Calculated properties

Q: What does SCAN give for TiGe in P4/mmm?
A: The volume is 16 Å³ per atom.

Q: What does PBEsol give for double perovskite Ba2InNbO6?
A: The volume is 14 Å³ per atom.

Task: estimate the r²SCAN+D3(BJ) result for alpha-nitrogen (N) (initialized in the P213 phase) (remark: doubtful: two programs disagree under rev-vdW-DF2).
Answer: volume 20 Å³ per atom

In experiments on S (P21/c) at ambient pressure, the volume is 24.41 Å³/atom (diffraction).
Task: estimate the r²SCAN+D3(BJ) result for S in P21/c (at 4 GPa).
Answer: volume 20 Å³ per atom

Task: estimate the HSE06 result for L12 FePd3 in Pm-3m (-1.6% [110] uniaxial strain).
Answer: volume 14 Å³ per atom

Q: What does SevenNet-l3i5 (machine-learned potential) give for Ir1 O4 Ti1 in I41md?
A: The volume is 11 Å³ per atom.

Q: What does GFN1-xTB (tight binding) give for Pb5 Sn2 Te7 in Immm?
A: The volume is 29 Å³ per atom.

Q: What does rev-vdW-DF2 give for Ga2TeSe in P-6m2 (P-6m2 order with 33% unlike pairs)?
A: The volume is 28 Å³ per atom.

Q: What does OFR2 give for Co2 Si2 Y1 in I4/mmm (P = 20 GPa)?
A: The volume is 13 Å³ per atom.

Q: What does r2SCAN give for Hf1 Nb3 O6 in R-3?
A: The volume is 14 Å³ per atom.

In experiments on InN (P63mc), the volume is 15.39 Å³/atom (diffraction).
Q: What does GFN1-xTB (tight binding) give for wurtzite InN?
A: The volume is 17 Å³ per atom.

Q: What does AM05 give for B1 Mg2 N3 Zn1 in P63/mmc?
A: The volume is 12 Å³ per atom.

Q: What does optPBE-vdW give for Ti6C3N2 in C2/m (-3% biaxial strain in the (010) plane)?
A: The volume is 10 Å³ per atom.

Measurements on C8H10 (Pbca) find a volume of 9.77 Å³/atom (150 K, diffraction).
Q: What does HSE06+D3 give for C8H10 in Pbca (remark: doubtful: two programs disagree under rVV10)?
A: The volume is 9 Å³ per atom.

Q: What does r2SCAN give for Al8 V1 in I4/mmm (remark: doubtful)?
A: The volume is 16 Å³ per atom.

Q: What does LDA give for Au3 Sn1 in Fm-3m?
A: The volume is 18 Å³ per atom.

Task: estimate the PET-OMAD-S (machine-learned potential) result for Ag4 Al3 in I4mm ((001) in-plane biaxial strain of +2.4%).
Answer: volume 17 Å³ per atom

Task: estimate the BLYP result for TiFeGa in I4mm.
Answer: volume 15 Å³ per atom

Q: What does vdW-DF-cx give for Al1 Cr1 Pt1 in P63/mmc (remark: not the ground state)?
A: The volume is 15 Å³ per atom.

Q: What does HSE06+D3 give for Hf2 S7 Se1 Zr2 in P3m1 (+1% [0001] uniaxial strain)?
A: The volume is 24 Å³ per atom.

Q: What does r2SCAN give for As2 La1 Mg1 Ni2 in P-3m1?
A: The volume is 17 Å³ per atom.

Q: What does PBEsol give for Bi1 La1 S1 in P4/nmm ((001) in-plane biaxial strain of -1.6%)?
A: The volume is 26 Å³ per atom.

Q: What does PET-OMat-S (machine-learned potential) give for NbAlMo6 in P4/mmm (+1.5% biaxial strain in the (001) plane)?
A: The volume is 16 Å³ per atom.

Q: What does rVV10 give for Mo1 Nb1 S8 Zr2 in Imm2?
A: The volume is 21 Å³ per atom.

Task: estimate the PBEsol result for Cr1 Te5 in Cmmm.
Answer: volume 29 Å³ per atom

Task: estimate the MACE-MPA-0 (machine-learned potential) result for Fe5 Ni6 Pd1 in Cmmm (-4.5% [100] uniaxial strain).
Answer: volume 12 Å³ per atom

Task: estimate the MACE-MPA-0 (machine-learned potential) result for Al1 Fe6 Ge2 in P-62m.
Answer: volume 13 Å³ per atom

Task: estimate the r2SCAN result for Ca2PdPtAu2Al4 in Amm2.
Answer: volume 20 Å³ per atom

Q: What does SevenNet-0 (machine-learned potential) give for C1 Co2 Sc1 in P6222 (+1.2% [1-100] uniaxial strain)?
A: The volume is 12 Å³ per atom.

Task: estimate the rVV10 result for Mn1 Se5 Ta1 in P21/m (ferromagnetic).
Answer: volume 23 Å³ per atom

Q: What does r²SCAN+D3(BJ) give for Pt5 S1 Se8 Te1 in P3m1?
A: The volume is 21 Å³ per atom.

Q: What does PBEsol give for Ce1 P4 Rh4 Y3 in C2 ((001) in-plane biaxial strain of +2%)?
A: The volume is 19 Å³ per atom.